DFT results

When orthorhombic ordered Sc₀.₅In₀.₅N (space group Pmm2, No. 25) (+1.5% equibiaxial strain in (001)) is calculated with PBEsol, the largest N–ligand distance in the first coordination shell is 2.341 Å and the out-of-plane strain ε⊥ for the (001) orientation is -0.846 %.
We ran PBE on orthorhombic Ir₂Mn₅Ca (space group Amm2, No. 38) (remark: doubtful) and found that its enthalpy of formation is 0.26 eV atom⁻¹.
We ran GFN1-xTB (tight binding) on monoclinic ordered Ga₀.₇₅Al₀.₂₅As (space group Cm, No. 8) (-3% equibiaxial strain in (010)) and found that its total energy per atom referenced to zero strain is 14.59 meV per atom and its ⟨σ∥⟩ (tension positive) is -3.252 GPa.
We ran PBE+U on PrBi2O4I (space group P4/mmm) (at 8 GPa) and found that its total magnetic moment per atom is 0.25 μB per atom.
When tetragonal PbSiGe₂ (space group P4̄m2, No. 115) is calculated with PBE, the bulk modulus K is 49 GPa.
When rhombohedral ordered Ga₀.₅In₀.₅As₀.₅Sb₀.₅ (space group R3m, No. 160) (+3% uniaxial deformation along [0001]) is calculated with LDA, the volume is 28.1 Å3/atom.
When Pt3SSe5 (space group P3m1) (-2% biaxial strain in the (0001) plane) is calculated with PBE+D3(BJ), the a-axis length is 3.666 Å, the unit-cell edge length c is 14.76 Å, the mass density is 9.779 g/cm3, the average nearest-neighbor distance is 2.487 Å, the shortest Se nearest-neighbour distance is 2.496 Å and the largest Se–ligand distance in the first coordination shell is 2.506 Å.
We ran PBEsol on cubic SrZrO3 (space group Pm-3m) and found that its mass density is 5.333 g/cm3, its average nearest-neighbor distance is 2.238 Å, its a-axis length is 4.134 Å and its shortest distance between zirconium and a neighbouring atom is 2.067 Å. Measurements on it find a density of 5.48 g/cm³ (cubic, theoretical (X-ray) density) and a = 4.154 Å (cubic perovskite).
When cubic perovskite MoCaO₃ (space group Pm3̄m, No. 221) (pressure: 3 GPa) is calculated with PET-OMAD-S (machine-learned potential), the frequency of the lowest Γ-point optical mode (negative values denote imaginary frequencies) is -75.80 cm-1.
We ran PBE on an atomically thin sheet of antimony selenide (Sb₂Se₃) (both in-plane lattice constants changed by +1%) and found that its average nearest-neighbor distance is 2.699 Å, its thickness d from the bottommost to the topmost atom is 5.782 Å, its shortest Sb nearest-neighbour distance is 2.605 Å and its largest Sb–ligand distance in the first coordination shell is 3.125 Å.
When BaSrHf2O6 (space group P4/mmm) (-1.6% biaxial strain in the (110) plane) is calculated with PBEsol, the reciprocal of the direction-averaged inverse hole effective mass is 1.186 m0, the total energy per atom referenced to zero strain is 8.407 meV per atom and the ⟨σ∥⟩ (tension positive) is -5.939 GPa.
When orthorhombic ordered BeSn₀.₅Si₀.₅N₂ (space group Ama2, No. 40) is calculated with vdW-DF (remark: doubtful: it includes the strain energy of another functional's geometry), the energy per atom referenced to the I4̄ atomic arrangement is 71.22 meV per atom.
When CsTlSnF6 (space group P3m1) is calculated with HSE06, the theoretical direct band gap is 6.397 eV.
When orthorhombic Hf₃N₂O₃ (space group Cmcm, No. 63) (-1.5% uniaxial deformation along [100]) is calculated with PBEsol, the volume is 13.8 Å3/atom.
We ran PET-MAD-S 1.6 (machine-learned potential) on an atomically thin sheet of zirconium disulfide (ZrS₂) (uniaxial Δa/a0 = +1.5%, with a the shortest lattice vector) and found that its total energy per atom referenced to zero strain is 1.935 meV per atom and its uniaxial stress as force per unit width (positive for tension) is 1.056 N/m.
We ran MACE-MPA-0 (machine-learned potential) on hexagonal YLuN₂ (space group P6̄m2, No. 187) (pressure: 5 GPa) and found that its volume is 16.0 Å3/atom.
We ran EAM (force field) on monoclinic AgPt (space group Pm, No. 6) and found that its volume is 15.5 Å3/atom.
When ScInO3 (space group P63/mmc) is calculated with LDA, the electron effective mass is 0.35 m0.
When GaAlAsSb (space group R3m) (+3% shear strain between [1-100] and [11-20]) is calculated with PBEsol (remark: without LO-TO splitting), the top zone-centre optical mode is 327 cm-1.
When cubic ordered K₀.₇₅Rb₀.₂₅NaSe (space group P4̄3m, No. 215) is calculated with PBE (remark: doubtful), the reciprocal of the direction-averaged inverse hole effective mass is 6.293 m0.
We ran PBE on orthorhombic RhSr₂O₂S₂ (space group Imm2, No. 44) and found that its volume is 18.7 Å3/atom.
When hexagonal boron nitride (+1.5% biaxial strain in (0001), no Poisson relaxation) is calculated with rev-vdW-DF2 (remark: without LO-TO splitting), the top zone-centre optical mode is 1265 cm-1. When unstrained BN (hexagonal, AA' stacking, P63/mmc) is measured, the highest zone-centre phonon is 1366 cm⁻¹ (Raman spectroscopy).
When Ag3Zn3CdSn (space group Pmm2) (+1.6% biaxial strain in the (100) plane) is calculated with PBEsol (remark: doubtful), the total energy per atom referenced to zero strain is 2.200 meV per atom.
When WTaS3Se (space group Cm) is calculated with PBE+D3(BJ), the theoretical electronic band gap is 0.00 eV.
When cubic ordered CsCd₀.₅Hg₀.₅Cl₃ (space group Fm3̄m, No. 225) is calculated with r2SCAN (remark: doubtful: it includes the strain energy of another functional's geometry), the enthalpy of formation is -1.62 eV atom⁻¹.
When anatase-type tin dioxide (-2% uniaxial deformation along [110]) is calculated with PBEsol, the total energy per atom referenced to zero strain is 2.016 meV per atom and the uniaxial normal stress (compression negative) is -2.200 GPa.
We ran MACE-MPA-0 (machine-learned potential) on tetragonal Cr₂HF (space group P4̄m2, No. 115) (remark: not the ground state; doubtful: it relaxed to a cell whose proportions differ from the given one's by over 8%) and found that its volume is 17.7 Å3/atom.
When rock-salt yttrium antimonide (space group Fm3̄m, No. 225) is calculated with PBE (remark: without LO-TO splitting), the top zone-centre optical mode is 159 cm-1.
We ran PBEsol on Pd4SiGe (space group P-6m2) and found that its near-Fermi-level density of states (DOS, window half-width ≈ 0.2 eV) is 0.480 states/eV per atom.
When NiAs-type manganese selenide (space group P6₃/mmc, No. 194) (+1% equibiaxial strain in (0001)) is calculated with PBE, the out-of-plane strain ε⊥ for the (0001) orientation is -0.724 %.
We ran r2SCAN on orthorhombic nickel digermanide (NiGe₂) (space group Cmce, No. 64) (-1% equibiaxial strain in (001)) and found that its theoretical electronic band gap is 0.00 eV.
We ran LAK on hexagonal ZrCo₆SiGe₅ (space group P6mm, No. 183) (-3% equibiaxial strain in (0001)) (remark: doubtful: the average over energy may be far from the value at the Fermi level itself, and can even change the other way) and found that its near-Fermi-level density of states (DOS, window half-width ≈ 0.4 eV) is 0.541 states/eV per atom.